Calculated properties

vdW-DF-C09 gives Mg7Li (#187) a volume of 22.1 Å³ per atom. RPBE gives Sn (#221) (at 0.5 GPa) a volume of 30.3 Å³ per atom. Experiment gives Sn (I41/amd) at ambient pressure a volume of 27.06 Å³/atom (298 K, diffraction). DFT-PBE gives CuPt-ordered In0.5Al0.5P (#160) (+1.5% uniaxial strain along [11-20]) a volume of 23.7 Å³ per atom. AM05 gives 4H-Ge a volume of 23.2 Å³ per atom. When Ge (Fd-3m) is measured, the volume is 22.63 Å³/atom (298 K, diffraction). EAM (force field) predicts that hcp Na has a volume of 43.2 Å³ per atom. Experimentally, it has a volume of 37.81 Å³/atom (5 K, diffraction). SevenNet-0 (machine-learned potential) gives CuPt-ordered InGaSb2 (R3m) a volume of 33.3 Å³ per atom. PBE+D3(BJ) predicts that BiTaC2 (#160) has a volume of 18.5 Å³ per atom. vdW-DF-cx gives SnSSe (#10) a volume of 24.2 Å³ per atom.